Li8SnO6 (octalithium stannate) (R-3) by PBE → ρ 3.319 g/cm3, average nearest-neighbor distance ⟨dNN⟩ 1.939 Å, unit-cell parameter a 5.508 Å, cell length c 15.44 Å, ⟨d⟩ from the Sn site to its 6 NNs 2.124 Å [experiment: a = 5.464, c = 15.267 Å (diffraction)]
ordered Na0.5Li0.5S (P-6m2) by PBEsol → ρ 2.054 g/cm3, average nearest-neighbor distance ⟨dNN⟩ 2.447 Å, unit-cell parameter a 4.223 Å, cell length c 19.69 Å
Mg4SnSiO8 (F-43m) by r2SCAN → ρ 4.262 g/cm3, average nearest-neighbor distance ⟨dNN⟩ 1.868 Å, unit-cell parameter a 8.338 Å, ⟨d⟩ from the Mg site to its 6 NNs 2.081 Å
ordered PbSe0.5Te0.5 (Pmn21) by r²SCAN+rVV10 → ρ 8.066 g/cm3, average nearest-neighbor distance ⟨dNN⟩ 3.065 Å, unit-cell parameter a 4.473 Å, b-axis lattice constant 12.65 Å, cell length c 4.517 Å, ⟨d⟩ from the Pb site to its 3 NNs 3.079 Å
Y6SiC2Pb (P4/mmm) by LDA → ρ 6.105 g/cm3, average nearest-neighbor distance ⟨dNN⟩ 2.569 Å, unit-cell parameter a 4.759 Å, cell length c 9.521 Å, ⟨d⟩ from the Si site to its 12 NNs 3.321 Å
SrZrO3 (strontium zirconate) (P4mm) by r2SCAN → ρ 5.252 g/cm3, average nearest-neighbor distance ⟨dNN⟩ 2.190 Å, unit-cell parameter a 4.143 Å, cell length c 4.180 Å, ⟨d⟩ from the Sr site to its 4 NNs 2.740 Å [experiment: SrZrO3 (Pnma): density 5.45 g/cm³]
In4NPSb2 (R3m) by PBEsol → ρ 5.760 g/cm3, average nearest-neighbor distance ⟨dNN⟩ 2.506 Å, unit-cell parameter a 4.196 Å, cell length c 42.42 Å, average distance from the In site to its first coordination shell 2.581 Å
HgSnS2 (P4/mmm) by PBEsol → ρ 7.303 g/cm3, average nearest-neighbor distance ⟨dNN⟩ 2.789 Å, unit-cell parameter a 3.953 Å, cell length c 5.579 Å, ⟨d⟩ from the Hg site to its 6 NNs 2.793 Å
BaLaFe2O6 (Fm-3m), ferromagnetic (111) planes stacked antiferromagnetically by PBEsol → ρ 6.766 g/cm3, average nearest-neighbor distance ⟨dNN⟩ 2.112 Å
AlScInN3 (C2/m), C2 ordering, 57% unlike pairs by PBEsol → ρ 5.903 g/cm3, average nearest-neighbor distance ⟨dNN⟩ 2.136 Å, unit-cell parameter a 5.425 Å, b-axis lattice constant 9.261 Å, cell length c 5.441 Å, β (conventional cell) 109.7 deg
rock-salt zirconium nitride (Fm-3m) by PBEsol → ρ 7.452 g/cm3, average nearest-neighbor distance ⟨dNN⟩ 2.272 Å, unit-cell parameter a 4.544 Å, ⟨d⟩ from the N site to its 6 NNs 2.272 Å [experiment: density 7.35 g/cm³ (theoretical full density), a = 4.56 Å (NaCl type)]
Al4O4TeSe (Cmmm) by r2SCAN → ρ 4.835 g/cm3, average nearest-neighbor distance ⟨dNN⟩ 2.146 Å, unit-cell parameter a 4.887 Å, b-axis lattice constant 10.89 Å, cell length c 4.886 Å, ⟨d⟩ from the Al site to its 4 NNs 1.913 Å
SbB2N3 (C2/m) by rev-vdW-DF2 → ρ 4.121 g/cm3, average nearest-neighbor distance ⟨dNN⟩ 1.556 Å, unit-cell parameter a 14.04 Å, b-axis lattice constant 2.716 Å, cell length c 9.051 Å, β (conventional cell) 120.1 deg
Pb2RuTaO6 (P4/mmm) by PBEsol → ρ 10.32 g/cm3, average nearest-neighbor distance ⟨dNN⟩ 2.121 Å, unit-cell parameter a 4.003 Å, cell length c 7.957 Å, ⟨d⟩ from the Pb site to its 12 NNs 2.832 Å
PtGe (platinum monogermanide) (P213) by LDA → ρ 14.15 g/cm3, average nearest-neighbor distance ⟨dNN⟩ 2.545 Å, unit-cell parameter a 5.009 Å, ⟨d⟩ from the Pt site to its 13 NNs 2.923 Å
GaB2As2P (Amm2) by r²SCAN+rVV10 → ρ 3.768 g/cm3, average nearest-neighbor distance ⟨dNN⟩ 1.974 Å, unit-cell parameter a 7.423 Å, b-axis lattice constant 3.474 Å, cell length c 18.60 Å, average distance from the As site to its first coordination shell 1.962 Å
antiperovskite Co3ZnN by PBE (remark: doubtful) → ρ 8.111 g/cm3
Al (aluminum) by PBEsol → ρ 2.760 g/cm3, average nearest-neighbor distance ⟨dNN⟩ 2.842 Å, unit-cell parameter a 4.019 Å, ⟨d⟩ from the Al site to its 12 NNs 2.842 Å [experiment: density 2.7 g/cm³ (cubic, 293 K), a = 4.041 Å]
Rh2Cu (I4/mcm) by PBE → ρ 10.74 g/cm3, average nearest-neighbor distance ⟨dNN⟩ 2.453 Å, unit-cell parameter a 6.026 Å, cell length c 4.587 Å, ⟨d⟩ from the Rh site to its 5 NNs 2.562 Å
PNbSb2O10 (Pm) by PBEsol → ρ 4.490 g/cm3, average nearest-neighbor distance ⟨dNN⟩ 1.806 Å, unit-cell parameter a 6.581 Å, b-axis lattice constant 3.399 Å, cell length c 8.945 Å, β (conventional cell) 102.8 deg
Sr2InNbO6 (P4/mmm) by PBEsol → ρ 5.833 g/cm3, average nearest-neighbor distance ⟨dNN⟩ 2.142 Å, unit-cell parameter a 4.070 Å, cell length c 8.231 Å, ⟨d⟩ from the In site to its 6 NNs 2.089 Å
MgZn5S6 (Pmm2) by PBEsol → ρ 3.807 g/cm3, average nearest-neighbor distance ⟨dNN⟩ 2.330 Å, unit-cell parameter a 3.819 Å, b-axis lattice constant 11.49 Å, cell length c 5.403 Å, ⟨d⟩ from the S site to its 4 NNs 2.342 Å
B2 CoGa by PBE → ρ 8.930 g/cm3, average nearest-neighbor distance ⟨dNN⟩ 2.495 Å, unit-cell parameter a 2.881 Å, ⟨d⟩ from the Ga site to its 8 NNs 2.495 Å [experiment: a = 2.882 Å (CsCl type)]
B1 niobium carbide, -0.8% equibiaxial strain in (001) by PBEsol → ρ 8.052 g/cm3, average nearest-neighbor distance ⟨dNN⟩ 2.204 Å, shortest C–neighbor distance in the first coordination shell 2.204 Å, d_max from C to its first coordination shell 2.228 Å, strain perpendicular to the (001) plane 0.280 % [experiment: unstrained NbC (face-centred cubic, Fm-3m): density 7.8 g/cm³]
Mn3AlC (Pm-3m), -2.4% uniaxial strain parallel to [110] by PBE → ρ 6.236 g/cm3, average nearest-neighbor distance ⟨dNN⟩ 2.038 Å, shortest Al–neighbor distance in the first coordination shell 2.623 Å, d_max from Al to its first coordination shell 2.715 Å, mean transverse normal strain 0.672 %
Pb2ZrSnO6 (Fm-3m) by PBEsol → ρ 8.634 g/cm3, average nearest-neighbor distance ⟨dNN⟩ 2.217 Å, unit-cell parameter a 8.214 Å, ⟨d⟩ from the Sn site to its 6 NNs 2.042 Å
diaspore (HAlO2) by PBEsol → ρ 3.409 g/cm3, average nearest-neighbor distance ⟨dNN⟩ 1.368 Å, unit-cell parameter a 9.412 Å, b-axis lattice constant 2.847 Å, cell length c 4.362 Å, ⟨d⟩ from the Al site to its 6 NNs 1.917 Å [experiment: density 3.4 g/cm³ (diaspore, specific gravity), a = 9.421, b = 2.845, c = 4.401 Å (diffraction, on the paper's own axes)]
W4IrNi (R-3m) by PBEsol → ρ 16.37 g/cm3, average nearest-neighbor distance ⟨dNN⟩ 2.529 Å, unit-cell parameter a 3.837 Å, cell length c 23.55 Å, ⟨d⟩ from the Ir site to its 8 NNs 2.640 Å
FeRu3Zn2Pb2 (I4mm) by PBE → ρ 11.52 g/cm3, average nearest-neighbor distance ⟨dNN⟩ 2.662 Å, unit-cell parameter a 4.587 Å, cell length c 12.38 Å, ⟨d⟩ from the Pb site to its 8 NNs 2.881 Å
Zn4S2SeTe (P1), P1 order with 54% unlike pairs by PBE → ρ 4.767 g/cm3, average nearest-neighbor distance ⟨dNN⟩ 2.412 Å, unit-cell parameter a 6.977 Å, b-axis lattice constant 8.067 Å, cell length c 8.068 Å
WHfS4 (P-6m2) by PBE+D3(BJ) → ρ 7.047 g/cm3, average nearest-neighbor distance ⟨dNN⟩ 2.478 Å, unit-cell parameter a 3.324 Å, cell length c 12.08 Å, ⟨d⟩ from the Hf site to its 6 NNs 2.511 Å
InScS3 (P63/mmc) by LDA → ρ 3.842 g/cm3, average nearest-neighbor distance ⟨dNN⟩ 2.502 Å, unit-cell parameter a 4.076 Å, cell length c 15.38 Å, average distance from the S site to its first coordination shell 2.570 Å